{"compound": "cubic boron monoarsenide", "system": "pressure: 8 GPa", "method": "GFN1-xTB (tight binding)", "atomic volume [Å³ per atom]": 12.5, "lab value": "BAs (F-43m) at ambient pressure: volume = 13.63 Å³/atom (diffraction)"}
{"compound": "beta-cristobalite silicon(IV) oxide", "space_group": "I-42d", "method": "PBEsol", "atomic volume [Å³ per atom]": 15.3, "lab value": "SiO2 (P3121): volume = 12.58 Å³/atom (diffraction)"}
{"compound": "ordered In₀.₅Ga₀.₅P", "space_group": "P4/mmm", "method": "MACE-MPA-0 (machine-learned potential)", "atomic volume [Å³ per atom]": 19.1}
{"compound": "rutile SnO2", "space_group": "P42/mnm", "system": "started as Pnnm", "method": "rigid-ion Morse (force field)", "atomic volume [Å³ per atom]": 12.0, "lab value": "volume = 11.92 Å³/atom (diffraction)"}
{"compound": "rocksalt burnt lime", "system": "pressure: 8 GPa", "method": "PET-OMAD-S (machine-learned potential)", "atomic volume [Å³ per atom]": 12.7, "lab value": "CaO (Fm-3m) at ambient pressure: volume = 13.94 Å³/atom (298 K, diffraction)"}
{"compound": "Ta2AlB6", "space_group": "R-3m", "method": "PBE", "atomic volume [Å³ per atom]": 9.0}
{"compound": "zincblende zinc monoselenide", "system": "+0.75% (001) biaxial strain", "method": "PBE", "atomic volume [Å³ per atom]": 23.6, "lab value": "unstrained ZnSe (F-43m): volume = 22.76 Å³/atom (diffraction)"}
{"compound": "TaCo2Al", "space_group": "P4/mmm", "method": "AM05", "atomic volume [Å³ per atom]": 12.4}
{"compound": "famatinite (Cu₃SbS₄)", "system": "pressure: 4 GPa", "method": "PET-MAD-S 1.6 (machine-learned potential)", "atomic volume [Å³ per atom]": 18.5, "lab value": "Cu3SbS4 (I-42m) at ambient pressure: volume = 19.55 Å³/atom (diffraction)"}
{"compound": "omega-phase titanium", "system": "uniaxial [1-100] strain of -0.5%", "method": "EAM (force field)", "atomic volume [Å³ per atom]": 18.1, "lab value": "unstrained Ti (P63/mmc): volume = 17.66 Å³/atom (diffraction)"}
{"compound": "zincblende aluminium arsenide", "method": "CHGNet 0.3.0 (machine-learned potential)", "atomic volume [Å³ per atom]": 23.6, "lab value": "volume = 22.67 Å³/atom (diffraction)"}
{"compound": "zincblende beryllium selenide", "space_group": "F-43m", "method": "PBE", "atomic volume [Å³ per atom]": 17.4}